Calculated properties

## SiO2 (P6422), -0.75% uniaxial strain along [1-100]
PET-OMAD-S (machine-learned potential) results
V/N: 13.8 Å3/atom
lab value: unstrained SiO2 (P6222): volume = 13.23 Å³/atom (diffraction)

## LiCo2O4 (Imma, #74)
PET-OMat-S (machine-learned potential) results
remark: not the ground state; without LO-TO splitting
maximum zone-center phonon frequency (no LO-TO splitting): 560 cm^-1

## rhenium ditelluride, ultrathin sheet, lattice parameters set to WTe2 values
revPBE results
electron work function: 3.59 eV

## wurtzite CdS (P63mc)
PBEsol results
remark: doubtful
low-frequency dielectric constant: 9.6
lab value: static permittivity = 9.53 (300 K, for longitudinal acoustic mode)

## Y2ScInN4 (R-3m, #166)
LDA results
remark: without LO-TO splitting
maximum zone-center phonon frequency (no LO-TO splitting): 594 cm^-1

## KCu4S3 (P4/mmm)
PBEsol results
ΔE_f: -0.45 eV atom⁻¹

## diantimony tritelluride, ultrathin sheet
LDA results
electron affinity χ: 4.22 eV

## BaSrTa2O6 (Imm2), on the lattice of BaSrRu2O6
rSCAN results
electronic DOS in a window of about ±0.2 eV centered on the Fermi energy: 0.204 states/eV per atom

## otavite (cadmium(II) carbonate)
GLLB-SC results
theoretical energy band gap: 4.93 eV

## NiCu3 (R-3m, #166), (0001)-plane biaxial strain: -0.5%
CHGNet 0.3.0 (machine-learned potential) results
energy relative to the unstrained structure: 0.498 meV atom⁻¹
average in-plane stress (tensile positive): -1.339 GPa

## Ba2CuO2Cl (R-3m, #166), (0001)-plane biaxial strain: -1%
PET-OMat-S (machine-learned potential) results
V/N: 25.7 Å3/atom
lab value: unstrained Ba2CuO2Cl (R-3m): volume = 24.99 Å³/atom (diffraction)

## Sn3Si2 (R3m, #160)
MACE-MPA-0 (machine-learned potential) results
arithmetic mean of the Voigt and Reuss shear moduli: 18.12 GPa
Young's modulus (Voigt–Reuss–Hill average): 49.09 GPa
second-order elastic constant C11: 83.79 GPa
second-order elastic constant C12: 45.79 GPa
second-order elastic constant C13: 39.42 GPa
second-order elastic constant C33: 89.04 GPa

## TiNbN2 (C2/m, #12), (001)-plane biaxial strain: -2%
PBEsol results
cell parameter a: 12.97 Å
b: 2.963 Å
c: 6.187 Å
D_calc: 7.232 g/cm^3
⟨d_NN⟩: 2.089 Å
shortest Ti nearest-neighbour distance: 2.057 Å

## CoNi3Si4 (R3, #146), under uniaxial strain of +1% in the [0001] direction
PBEsol results
cell parameter a: 6.271 Å
c: 7.723 Å
D_calc: 6.579 g/cm^3
⟨d_NN⟩: 2.332 Å
shortest Co nearest-neighbour distance: 2.316 Å
longest center-to-vertex distance in the Co coordination polyhedron: 2.404 Å

## Zr2CN (R-3m, #166), (0001)-plane biaxial strain: +1.5%
PBE results
electronic DOS in a window of about ±0.2 eV centered on the Fermi energy: 0.260 states/eV per atom
⟨v_F⟩: 7.930 10⁵ m/s
energy relative to the unstrained structure: 8.463 meV atom⁻¹
average in-plane stress (tensile positive): 7.145 GPa

## PdPtSi2 (P21/m, #11)
LDA results
ΔE_f: -0.70 eV atom⁻¹